Simulation summary

crystal	space group	case	theory	result	experimental value
MgZnO2	R3m	P substituting for O (next to 3 Mg and 1 Zn), under +3% of biaxial strain in the (0001) plane ({111} on the underlying cubic axes), 1 in 14	PBEsol	calculated widest band gap in the vicinity of the Fermi level 0.684 eV; calculated energy gap between occupied and unoccupied states 0.000 eV	MgZnO2 (alloy, P63mc): band gap 4.5 eV (film)
Ga3AlN4	Pmc21	-	PBE	lattice parameter a 3.196 Å; b-axis length 11.07 Å; lattice parameter c 5.195 Å; density 5.281 g/cm³; mean nearest-neighbour distance 1.935 Å; average distance between Ga and its 4 nearest neighbours 1.969 Å	-